First-principles data

Compound & Space group & Case & expt. & Theory & Mean atomic volume [Å3/atom] \\
\hline
barium copper sulfide BaCu₂S₂ & No. 62 & - & volume = 19.51 Å³/atom (diffraction) & r2SCAN meta-GGA & 19.3 \\
Co3Pt4Sb & P4/mmm & - & - & r2SCAN meta-GGA & 14.4 \\
Sc(AsF₆)F₂ & No. 14 & - & - & r²SCAN+rVV10 & 14.9 \\
CuCo(SCN)4 & P2/m & - & - & r²SCAN+rVV10 & 15.6 \\
MnTe (manganese monotelluride) & No. 216 & - & MnTe (P63/mmc): volume = 25.25 Å³/atom (diffraction) & r²SCAN+rVV10 & 30.9 \\
strontium aluminum carbide SrAlC₂ & No. 166 & - & - & r2SCAN meta-GGA & 15.8 \\
Nb3As4 & Pnma & - & - & r²SCAN+rVV10 & 18.2 \\
KNiC₁₃NF₄ & No. 1 & - & - & r²SCAN+rVV10 & 13.3 \\
AgSi2Te4 & C2 & no spin & - & r²SCAN+rVV10 & 29.4 \\
GaTi₂SiN₅ & No. 2 & no spin & - & r2SCAN meta-GGA & 11.5 \\
V-Mn-Zn compound V₅Mn₂Zn₃ & No. 47 & - & - & r2SCAN meta-GGA & 13.7 \\
ZrVGe2 & P21/m & - & - & r2SCAN meta-GGA & 17.2 \\